Computed values

Task: estimate the PET-OMat-S+D3(BJ) (machine-learned potential) result for pyrite-type MgTe2 (+1.5% biaxial strain in the (111) plane, other dimensions held).
Answer: elastic strain energy 4.131 meV atom⁻¹ and mean in-plane stress (negative in compression) 1.484 GPa

Q: What does RPBE give for orthorhombic Sr2ZrHfO6 (Amm2, #38) (started as Amm2)?
A: The calculated band gap E_g is 3.73 eV.

Q: What does HSE06@PBE give for tetragonal Al4P3As (P-4m2, #115) (+2.25% biaxial strain in the (001) plane, other dimensions held)?
A: The calculated E_g (direct) is 2.194 eV.

Task: estimate the PET-OMAD-S (machine-learned potential) result for rhombohedral TiSiC2 (R3m, #160).
Answer: average volume per atom 11.6 Å3/atom

Task: estimate the GGA-PBE result for monoclinic Cd4Zn4STe7 (Cm, #8) (-1% biaxial strain in the (100) plane).
Answer: elastic strain energy 1.171 meV atom⁻¹ and mean in-plane stress (negative in compression) -0.604 GPa

Task: estimate the GGA-PBEsol result for tetragonal Sc2GaN3 (P4/mmm, #123) (on the lattice of Sc2AlN3).
Answer: C44 163.2 GPa, Poisson's ratio (Hill) 0.224, polycrystalline longitudinal sound velocity 9.197 km s⁻¹, transverse sound velocity v_t of the polycrystalline aggregate 5.484 km s⁻¹ and Debye characteristic temperature from elastic data 829.5 K

Task: estimate the r²SCAN result for NaCl-type NaI.
Answer: calculated E_g (direct) 4.471 eV
In the lab, it shows a band gap of 5.86 eV.

Q: What does GGA-PBEsol give for Cs2Cd2Br3F3 (R-3m)?
A: The frequency of the lowest Γ-point optical mode (negative values denote imaginary frequencies) is -44.11 cm^-1.

Q: What does LDA give for gamma-Li3AsO4 (Pnma)?
A: The average volume per atom is 10.4 Å3/atom.

Task: estimate the LDA result for tetragonal SnPbSi2Ge4 (I-4, #82) (+1% biaxial strain in the (001) plane).
Answer: average volume per atom 24.2 Å3/atom

Task: estimate the r²SCAN+D4 result for cubic P2O3 (Fd-3m, #227).
Answer: calculated E_g (direct) 4.610 eV

Task: estimate the r²SCAN result for orthorhombic AuSn2Sb2 (C222, #21) (-1.5% uniaxial strain along [100]).
Answer: unit cell dimension a 6.314 Å, b 12.46 Å, lattice parameter c 6.690 Å, volumetric mass density 8.559 g/cc, average nearest-neighbor distance 2.826 Å and minimum distance from Sb to its nearest neighbors 2.826 Å

Q: What does GGA-PBE give for monoclinic Ni4SiGe3 (Cm, #8)?
A: The average volume per atom is 13.6 Å3/atom.

Task: estimate the r²SCAN result for trigonal Ta3Nb5N8 (P3m1, #156) (+1% uniaxial strain along [0001]).
Answer: unit cell dimension a 2.943 Å, lattice parameter c 23.29 Å, volumetric mass density 10.64 g/cc, average nearest-neighbor distance 2.234 Å, minimum distance from N to its nearest neighbors 2.229 Å and maximum distance from N to its first-shell neighbors 2.246 Å

Task: estimate the GGA-PBEsol result for hexagonal Pd2Si (P6_3/mmc, #194).
Answer: average volume per atom 13.9 Å3/atom
When Pd2Si (P-62m) is measured, the volume is 13.94 Å³/atom (diffraction).

Task: estimate the r²SCAN result for BaSr2MgSi2O8 (P-3m1).
Answer: frequency of the lowest Γ-point optical mode (negative values denote imaginary frequencies) 72.43 cm^-1

Task: estimate the LDA result for orthorhombic MnCoPdNi (Pmm2, #25) (-3% biaxial strain in the (001) plane).
Answer: DOS near E_F (about ±0.2 eV) 1.735 states/eV per atom, average v_F 1.740 10⁵ m/s, spin polarization P close to the Fermi level 3.39 % and highest spin moment of any atom 1.195 Bohr magnetons

Q: What does GGA-PBE give for zinc-blende ScN (F-43m) (remark: without LO-TO splitting)?
A: The highest phonon wavenumber at q = 0 (without LO–TO splitting) is 483 cm^-1.
Measurements on ScN (Fm-3m) find a highest zone-centre phonon of 340.7 cm⁻¹ (film, spectroscopic ellipsometry).

Q: What does LDA give for hexagonal Li2InAs (P6_3/mmc, #194) (at 2 GPa)?
A: The DOS near E_F (about ±0.2 eV) is 0.406 states/eV per atom.

Q: What does revTPSS give for tetragonal TiWN2 (P4/mmm, #123)?
A: The DOS near E_F (about ±0.2 eV) is 0.520 states/eV per atom and the average v_F is 6.189 10⁵ m/s.

Q: What does GGA-PBE give for monoclinic CaCd2ZnO4 (Pm, #6) (+1.2% shear strain between [010] and [001])?
A: The calculated E_g (direct) is 0.705 eV.

Task: estimate the GGA-PBEsol result for tetragonal Pt2ZnAg (P4/mmm, #123) (-1% biaxial strain in the (001) plane).
Answer: unit cell dimension a 3.915 Å, lattice parameter c 3.873 Å, volumetric mass density 15.76 g/cc, average nearest-neighbor distance 2.754 Å, minimum distance from Ag to its nearest neighbors 2.754 Å and maximum distance from Ag to its first-shell neighbors 2.768 Å

Q: What does GGA-PBEsol give for orthorhombic InAl2N3 (Cmc2_1, #36)?
A: The average volume per atom is 11.9 Å3/atom.

Q: What does LDA give for tetragonal Ga3As2Sb (I-4m2, #119) (on the lattice of Al3As2Sb)?
A: The arithmetic mean of the Voigt and Reuss shear moduli is 39.76 GPa, the Young's modulus E in the Hill approximation is 98.53 GPa, the C11 is 122.5 GPa, the C12 is 22.90 GPa, the C13 is 43.86 GPa and the C33 is 99.95 GPa.

Q: What does PET-MAD-S 1.6 (machine-learned potential) give for hexagonal Ti2P4Te (P-6m2, #187)?
A: The ΔE_f is -0.01 eV per atom.

Task: estimate the PET-OMat-S (machine-learned potential) result for SnGe5Si2 (Cm).
Answer: ΔE_f 0.04 eV per atom

Q: What does GGA-PBEsol give for monoclinic TaNbO5 (Pm, #6) (remark: without LO-TO splitting)?
A: The highest phonon wavenumber at q = 0 (without LO–TO splitting) is 829 cm^-1.

Task: estimate the PBE+D3(BJ) result for rhombohedral ZnSiN2 (R3m, #160) (+1.6% biaxial strain in the (0001) plane, other dimensions held).
Answer: elastic strain energy 6.992 meV atom⁻¹ and mean in-plane stress (negative in compression) 6.628 GPa

Q: What does LDA give for cubic MnNiS2 (Fd-3m, #227)?
A: The volumetric mass density is 5.633 g/cc, the average nearest-neighbor distance is 2.344 Å and the unit cell dimension a is 9.429 Å.

Task: estimate the PET-MAD-S 1.6+D3(BJ) (machine-learned potential) result for GeSi3O8 (P2/m).
Answer: arithmetic mean of the Voigt and Reuss shear moduli 200.4 GPa, Young's modulus E in the Hill approximation 486.5 GPa, Poisson's ratio (Hill) 0.214, polycrystalline longitudinal sound velocity 10.64 km s⁻¹, transverse sound velocity v_t of the polycrystalline aggregate 6.417 km s⁻¹ and Debye characteristic temperature from elastic data 1052 K

Task: estimate the PET-OMat-S (machine-learned potential) result for trigonal CuInB2C2 (P-3m1, #164).
Answer: ΔE_f 0.30 eV per atom

Q: What does GGA-PBE give for trigonal CaCd2As2 (P-3m1, #164) (-1.5% biaxial strain in the (0001) plane)?
A: The average volume per atom is 24.3 Å3/atom.
Experiment gives unstrained CaCd2As2 (P-3m1) a volume of 23.99 Å³/atom (diffraction).